Simulation summary

Task: estimate the r2SCAN+rVV10 result for HfP2 [Pnma, orthorhombic].
Answer: calculated band-gap energy 0.00 eV

Task: estimate the r2SCAN+U result for LaCoO3 [P-1, triclinic].
Answer: E_compound − E_competing phases -30 meV/atom

Q: What does PBE give for Na3Hg2 [P42/mnm] (no spin)?
A: The average volume per atom is 28.9 Å³/atom.
In the lab, Na3Hg2 (P42/mnm) shows a volume of 28.31 Å³/atom (diffraction).

Q: What does r2SCAN give for CrIr3 [P6_3/mmc, hexagonal] (without spin polarization)?
A: The shear modulus of elasticity is 196 GPa and the elastic modulus is 499 GPa.

Task: estimate the PBE result for TiS [R-3m, rhombohedral].
Answer: heat of formation -1.35 eV/atom
In the lab, TiS (P63/mmc) shows a formation enthalpy of -65 kcal/mol (298 K).

Task: estimate the HSE06 result for NaTl2InF6 [Fm-3m, cubic].
Answer: average volume per atom 16.9 Å³/atom

Q: What does r2SCAN+rVV10 give for NdIn4Te5 [R-3m, rhombohedral]?
A: The heat of formation is -0.67 eV/atom.

Q: What does HSEsol give for FrTlGeBr6 [F-43m]?
A: The calculated smallest direct band-gap energy Eg,dir is 1.83 eV, the calculated fundamental gap including spin–orbit effects is 1.73 eV, the density is 5.61 g/cc and the E_compound − E_competing phases is 36 meV/atom.

Q: What does r2SCAN give for SrCu2 [I4_1/amd, tetragonal]?
A: The average volume per atom is 21.9 Å³/atom.

Task: estimate the r2SCAN result for La3ScO6 [R3, rhombohedral].
Answer: heat of formation -3.65 eV/atom

Q: What does r2SCAN give for Re3C [P-3m1, trigonal]?
A: The average volume per atom is 12.3 Å³/atom.

Task: estimate the r2SCAN result for CrVBO4 [Pnma, orthorhombic].
Answer: net spin moment 0.00 Bohr magnetons per atom

Q: What does r2SCAN give for EuRh2Be2 [I4/mmm, tetragonal]?
A: The shear modulus of elasticity is 44.3 GPa and the elastic modulus is 108 GPa.

Q: What does r2SCAN give for NaAlTiO4 [P-6, hexagonal]?
A: The density is 3.92 g/cc, the E_compound − E_competing phases is 52 meV/atom and the cohesive energy Ec is 5.96 eV/atom.

Task: estimate the an optimally tuned hybrid result for KAlO2 [I-42d, tetragonal].
Answer: calculated band-gap energy 7.69 eV

Task: estimate the r2SCAN result for TaFeB4 [Cmmm, orthorhombic].
Answer: net spin moment 0.13 Bohr magnetons per atom

Task: estimate the r2SCAN+U+rVV10 result for Mn2Si2O7 [C2/m, monoclinic].
Answer: heat of formation -2.56 eV/atom

Task: estimate the r2SCAN+rVV10 result for tetragonal K2ReCl6 [P4/mnc, tetragonal].
Answer: net spin moment 0.00 Bohr magnetons per atom

Task: estimate the r2SCAN result for Lu3Ni3Bi4 [I-43d, cubic].
Answer: net spin moment 0.00 Bohr magnetons per atom

Task: estimate the r2SCAN+U result for MnV(PO4)2F2 [P-1, triclinic].
Answer: density 3.33 g/cc and E_compound − E_competing phases 16 meV/atom

Task: estimate the r2SCAN+rVV10 result for K2PdBr3F [Amm2, orthorhombic].
Answer: net spin moment 0.00 Bohr magnetons per atom

Q: What does r2SCAN give for KGeRuO5 [C2/c, monoclinic]?
A: The net spin moment is 0.00 Bohr magnetons per atom.

Task: estimate the r2SCAN+rVV10 result for K2CaBeF6 [Fm-3m, cubic].
Answer: net spin moment 0.00 Bohr magnetons per atom

Task: estimate the r2SCAN+rVV10 result for Ti3Bi [Pm-3m, cubic] (without spin polarization).
Answer: average volume per atom 18.4 Å³/atom

Task: estimate the HSE06 result for BaSO4 [Fm-3m, cubic].
Answer: calculated band-gap energy 4.98 eV

Q: What does r2SCAN give for Mn4Ni3CuAs4 [P-43m]?
A: The heat of formation is -0.36 eV/atom.

Q: What does r2SCAN give for LuBi(BO3)2 [C2/m, monoclinic]?
A: The average volume per atom is 12.0 Å³/atom.

Task: estimate the PBE result for Ag4SiO4 [P4_2/n, tetragonal].
Answer: heat of formation -0.96 eV/atom

Task: estimate the r2SCAN+rVV10 result for MgPtTeO6 [P312, trigonal].
Answer: shear modulus of elasticity 40 GPa and elastic modulus 102 GPa

Task: estimate the r2SCANh result for Ac3O4(N3) [R-3m, rhombohedral].
Answer: heat of formation -2.46 eV/atom

Task: estimate the r2SCAN result for RaNd2FeO5 [I4/mcm].
Answer: average volume per atom 15.2 Å³/atom

Task: estimate the HSE06 result for Tl4OCl2 [P4/mmm, tetragonal].
Answer: calculated smallest direct band-gap energy Eg,dir 1.98 eV